Calculated properties

- Ba2ZrTaO6 in P4/mmm: SevenNet-0 (machine-learned potential) bulk modulus 155 GPa
- AlAs4Ga3InN in Cm: MACE-MPA-0 (machine-learned potential) bulk modulus 69 GPa
- Al4PAs3 in Pmm2: MACE-MPA-0+D3(BJ) (machine-learned potential) bulk modulus 92 GPa
- MgSeSrTe in R3m: GGA-PBE bulk modulus 43 GPa
- GaN (gallium nitride): r²SCAN bulk modulus 199 GPa [experiment: bulk modulus = 210 GPa (isotropic average of measured elastic constants)]
- cubic cadmium selenide in F-43m: PET-MAD-S 1.6 (machine-learned potential) bulk modulus 48 GPa [experiment: CdSe (P63mc): bulk modulus = 53.4 GPa]
- CdHgS4Zn2 in P3m1: Stillinger-Weber (force field) bulk modulus 83 GPa
- In2Ga3P3As2 in Cm: GGA-PBE bulk modulus 62 GPa
- Hg2SSe in P3m1: GGA-PBE bulk modulus 45 GPa
- LaFe5 in P6/mmm: PET-OMat-S (machine-learned potential) bulk modulus 91 GPa
- AlGa2LuO6 in R3: SevenNet-0 (machine-learned potential) bulk modulus 181 GPa
- InP (indium phosphide) in P63mc, at the lattice parameters of InAs: GGA-PBE bulk modulus 33 GPa [experiment: unstrained InP (cubic, F-43m): bulk modulus = 71 GPa]
- As2ScV in R-3m: PET-OMat-S (machine-learned potential) bulk modulus 91 GPa
- Sn2Si3Ge5 in R3m: PET-OMat-S (machine-learned potential) bulk modulus 58 GPa
- MgO6Sn2Zn in Cm: rigid-ion Morse (force field) bulk modulus 91 GPa
- MgHfO3 (magnesium hafnate) in R-3: MACE-MPA-0 (machine-learned potential) bulk modulus 143 GPa
- SiGe11 in P3m1: PET-OMAD-S (machine-learned potential) bulk modulus 68 GPa
- Al4AsPSb2 in Fmm2: PET-OMat-S (machine-learned potential) bulk modulus 60 GPa
- Al2AsP in R3m: PET-OMAD-S (machine-learned potential) bulk modulus 76 GPa
- Ge7Si in P3m1: PET-OMAD-S (machine-learned potential) bulk modulus 68 GPa
- GeSi3 in P3m1: GGA-PBEsol bulk modulus 88 GPa
- Al3NPAs in P3m1: MACE-MPA-0 (machine-learned potential) bulk modulus 96 GPa
- Cd3Cu3TiV in P4mm: SevenNet-0 (machine-learned potential) (remark: doubtful: it relaxed to a cell whose proportions differ from the given one's by over 8%) bulk modulus 92 GPa
- BiInSe2Te in R3m: PBEsol+D3 bulk modulus 54 GPa